DFT results

Ag2Re4O13 (P2/m, No. 10)
functional: PBEsol
volume: 13.3 Å³ per atom

D023 MnPd3 (I4/mmm, No. 139)
functional: PBE
volume: 15.1 Å³ per atom
measured: volume 14.83 Å³/atom (diffraction)

filled skutterudite PrFe4P12
functional: PBE
volume: 14.1 Å³ per atom
measured: volume 14.03 Å³/atom (diffraction)

Rb5S2Cl (Pnma, No. 62)
functional: r2SCAN+rVV10
volume: 34.2 Å³ per atom

CsBiCl6 (F-43m, No. 216)
functional: HSEsol
volume: 35.8 Å³ per atom

SrTc2O8 (P-3m1)
functional: PBE
volume: 22.7 Å³ per atom

LiCoAlF6 (P42nm)
functional: r2SCAN+U
volume: 10.3 Å³ per atom

MgFeBeH6 (R3, No. 146)
functional: r2SCAN
volume: 6.9 Å³ per atom

HfCu2P2 (P-3m1, No. 164)
functional: r2SCAN
volume: 15.2 Å³ per atom

K2CuSb (Cmcm, No. 63)
functional: r2SCAN
volume: 32.5 Å³ per atom

Cs6AgSbTe (P-6, No. 174)
functional: r2SCAN+rVV10
volume: 52.2 Å³ per atom

Na2Ca4Te2Se3 (P-3m1, No. 164)
functional: r2SCAN+rVV10
volume: 27.9 Å³ per atom

Y12Pd2In3 (I4/mmm)
functional: r2SCAN
volume: 28.6 Å³ per atom

Ra2LuNbO6 (Fm-3m, No. 225)
functional: r2SCAN
volume: 15.2 Å³ per atom

LaRh2P2 (P4/nmm, No. 129)
functional: r2SCAN
volume: 17.0 Å³ per atom

Ag2MnSnTe4 (I-42m, No. 121)
functional: r2SCAN
volume: 33.0 Å³ per atom

CsNiO2 (C2/m)
functional: r2SCAN+U
volume: 21.9 Å³ per atom

Zn2Hf5O11F2 (P1, No. 1)
functional: HSE06
volume: 11.3 Å³ per atom

RuSi3P3 (Cm)
functional: r2SCAN
volume: 16.6 Å³ per atom

CoFe3Al2O8 (P222_1, No. 17)
functional: r2SCAN+U
volume: 10.1 Å³ per atom

K4PdSn4 (I-4, No. 82)
functional: r2SCAN
volume: 43.1 Å³ per atom

Fe2In2O5(OH)2 (P-3m1, No. 164)
functional: r2SCAN
volume: 11.3 Å³ per atom

ZrPtSn (F-43m, No. 216)
functional: r2SCAN
volume: 21.6 Å³ per atom

HfZrSiO6 (C2/c, No. 15)
functional: PBE
volume: 12.1 Å³ per atom

RaNiO2 (Cmcm, No. 63)
functional: r2SCAN+U
volume: 18.4 Å³ per atom

LiNi2H3 (P3_112, No. 151)
functional: r2SCAN
volume: 6.4 Å³ per atom

FeSn3O3N (Imm2, No. 44)
functional: r2SCAN+rVV10
volume: 15.2 Å³ per atom

CsCdAlSe3 (C2, No. 5)
functional: r2SCAN
volume: 35.9 Å³ per atom

WCrRe2B2 (Fmm2, No. 42)
functional: r2SCAN
volume: 11.2 Å³ per atom

Li8La2Mg9 (R-3m, No. 166)
functional: r2SCAN
volume: 23.7 Å³ per atom

Zr2BeSiS (P-6m2)
functional: r2SCAN
volume: 16.1 Å³ per atom

kesterite CZGS
functional: PBE
volume: 19.1 Å³ per atom